Computed values

LDA predicts that In4SSeTe2 (P3m1) (remark: without LO-TO splitting) has a highest-frequency Γ mode without LO–TO splitting of 234 cm-1.
PBEsol predicts that RuPt3Ni4Si8 (Pm) has a density of electronic states g(E) within roughly 0.4 eV on either side of the Fermi level of 0.296 states/eV per atom.
r2SCAN gives HfO9Sr3TiZr (Amm2) ((100) in-plane biaxial strain of -0.75%) a maximum first-shell Ti–neighbour separation r_max of 2.041 Å and a lattice strain Δd/d_0 of the (100) planes of 0.432 %.
AM05 predicts that thortveitite-type Mn2P2O7 (C2/m) (+0.5% biaxial strain in the (100) plane) has a largest on-site spin moment of 4.593 Bohr magnetons, a strain energy E_s of 0.347 meV atom⁻¹ and an average in-plane stress (tensile positive) of 0.977 GPa.
PBE+D3(BJ) gives SSeSn (P2/m) a mean atomic volume of 24 Å3/atom.
revPBE+D3(BJ) predicts that ClK10N3 (P-6m2) (remark: doubtful: it includes the strain energy of another functional's geometry) has a formation energy of 0.1 eV/atom.
PBE gives Fe3PtNi8 (Pmmm) a density of electronic states g(E) within roughly 0.4 eV on either side of the Fermi level of 0.864 states/eV per atom, an electron spin polarization in an energy window around E_F of -55.80 % and a largest on-site spin moment of 2.905 Bohr magnetons.
r2SCAN gives CMo (P6_3mc) a formation energy of 0.1 eV/atom. As measured, CMo (phase not stated) has a formation enthalpy of -2 kcal/mol, or -0.0434 eV/atom (298 K).
LDA predicts that GeSiTiV (Pm) has a mean atomic volume of 14 Å3/atom.
PBEsol predicts that Zn2As2O7 (C2/m) (remark: without LO-TO splitting) has a highest-frequency Γ mode without LO–TO splitting of 952 cm-1.
EAM (force field) gives L12 Ni3Pt (Pm-3m) (lattice fixed to that of PtCu3) a lowest zone-center optical phonon frequency (negative if imaginary) of 145.4 cm-1.
PBEsol gives GeSiO4 (Imm2) (at 5 GPa) a mean atomic volume of 16 Å3/atom.
r2SCAN predicts that cubic Br6Cs2Sn has a lowest zone-center optical phonon frequency (negative if imaginary) of 33.50 cm-1.
r2SCAN predicts that Co2SSb2O (Pm) (+1.5% biaxial strain in the (010) plane) has a theoretical electronic band gap of 0.0 eV.
PBEsol gives anti-Ruddlesden-Popper Ca4OSb2 a formation energy of -1.7 eV/atom.
PBE predicts that HfO3Sr (P4/mbm) (remark: doubtful: it includes the strain energy of another functional's geometry) has a formation energy of -3.5 eV/atom. Experimentally, HfO3Sr (monoclinic) has a formation enthalpy of -1783.6 kJ/mol, or -3.6972 eV/atom (298 K).
PBEsol gives O6Sr2TiZr (Fm-3m) ((111) in-plane biaxial strain of -1%) a theoretical electronic band gap of 2.4 eV.
PBEsol gives layered perovskite MoO4Sr2 (I4/mmm) (at 6 GPa) an a of 3.837 Å, a cell length c of 12.66 Å, a theoretical density of 5.974 g/cm^3, a mean nearest-neighbour (NN) spacing of 2.092 Å, a shortest O–neighbor distance in the first coordination shell of 1.919 Å and a maximum first-shell O–neighbour separation r_max of 2.082 Å. As measured, MoO4Sr2 (K2NiF4 type, tetragonal, I4/mmm) at ambient pressure has a = 3.917, c = 12.859 Å (powder X-ray diffraction).
PBEsol predicts that BiO4Sb (Cmmm) ((001) in-plane biaxial strain of +1.6%, no out-of-plane cell relaxation) has a lowest zone-center optical phonon frequency (negative if imaginary) of 89.61 cm-1, an average ε_∞ of 6.571 and a static refractive index n(0) averaged over directions of 2.563.
PBEsol gives Fe5Y (P6/mmm) ((0001) in-plane biaxial strain of -2%) a density of electronic states g(E) within roughly 0.2 eV on either side of the Fermi level of 0.868 states/eV per atom, an electron spin polarization in an energy window around E_F of 4.17 %, a largest on-site spin moment of 1.905 Bohr magnetons, a strain energy E_s of 9.918 meV atom⁻¹ and an average in-plane stress (tensile positive) of -6.156 GPa.
PBEsol predicts that defect chalcopyrite CdGa2S4 (uniaxial strain ∥ [100]: +3%, transverse dimensions constant) has a mean nearest-neighbour (NN) spacing of 2.342 Å, a shortest Cd–neighbor distance in the first coordination shell of 2.532 Å and a maximum first-shell Cd–neighbour separation r_max of 2.537 Å.
PET-OMat-S (machine-learned potential) predicts that AlCoCuTi (P4mm) has a mean atomic volume of 13 Å3/atom.
MEAM (force field) gives CoFeMn (I4mm) (-1% uniaxial deformation along [110]) a strain energy E_s of 0.365 meV atom⁻¹ and an applied uniaxial stress (σ > 0 for tension) of -0.977 GPa.
GW (G0W0@PBE) gives Li3Bi (P63/mmc) a theoretical E_g (direct) of 1.574 eV.
PET-OMAD-S (machine-learned potential) gives Cu3Se2 (P4mm) a formation energy of -0.1 eV/atom. Experiment gives Cu3Se2 (P-421m) a formation enthalpy of -96.8 kJ/mol (298.15 K, mean of direct synthesis calorimetry and electrochemical cell results).
PBEsol predicts that Pb3S2Se (P-3m1) has a mean atomic volume of 27 Å3/atom.
PBEsol gives WC-type NNb (P-6m2) a density of electronic states g(E) within roughly 0.2 eV on either side of the Fermi level of 0.124 states/eV per atom and a total energy with respect to the P63/mmc structure (form 1) of -185.6 meV atom⁻¹.
HSE06@PBE predicts that a sheet of GeSb2SeTe3 (+0.5% biaxial strain in its plane) (remark: doubtful) has an E_vac − E_VBM of 4.8 eV.
PBE gives a sheet of Sn2STe (+1% biaxial strain in its plane) (remark: without LO-TO splitting) a highest-frequency Γ mode without LO–TO splitting of 273 cm-1.
PET-OMat-S (machine-learned potential) gives CuIn2O6Sn (P-6m2) a mean atomic volume of 13 Å3/atom.
PBEsol gives Pt3Zn3Sn2 (Pmm2) a maximum first-shell Sn–neighbour separation r_max of 3.274 Å.
HSE06@PBE gives Al5InSb6 (P31m) a theoretical electronic band gap of 1.4 eV.